SnGeS₂ [Pmn2₁], +3.6% shear, axes [001] and [100] by rev-vdW-DF2 (remark: doubtful) → conduction-band effective mass 0.32 m_e
beta-Ca₃Al₂N₄ by GGA-PBE → conduction-band effective mass 1.30 m_e
anatase-type ZrO2 [I41/amd] by GGA-PBEsol → conduction-band effective mass 0.61 m_e
cubic BaSnO3 [Pm-3m], +1% uniaxial strain along [001] by r2SCAN meta-GGA → conduction-band effective mass 0.19 m_e [observed: BaSnO3 (cubic perovskite, Pm-3m): electron mass 0.19 m_e (doped, film, 300 K, FTIR free carrier absorption with Hall carrier concentration)]
In₂AlN₃ [P3m1], biaxial ε_∥ = -2%, (0001) plane by AM05 (remark: doubtful: the gap is so narrow that the bands may be inverted) → conduction-band effective mass 0.06 m_e
Ca2Zn3Se2Te3 [R3m] by r2SCAN meta-GGA → conduction-band effective mass 0.19 m_e
LiSbNF [R3m] by PBE+D3(BJ) → conduction-band effective mass 0.71 m_e
K₂TaSbO₆ [Fm3̄m] by GGA-PBE → conduction-band effective mass 0.35 m_e
MgZnO₂ [P6̄m2] by PBE+U → conduction-band effective mass 0.26 m_e
Cd₂ZnS₃ [C2], biaxial ε_∥ = +2%, (001) plane by GGA-PBE → conduction-band effective mass 0.14 m_e
Al₃BN₄ [P4̄3m] by r2SCAN meta-GGA → conduction-band effective mass 0.46 m_e
Ta₃VO₁₀ [Pm], biaxial ε_∥ = +1.5%, (001) plane by r2SCAN meta-GGA (remark: doubtful) → conduction-band effective mass 3.29 m_e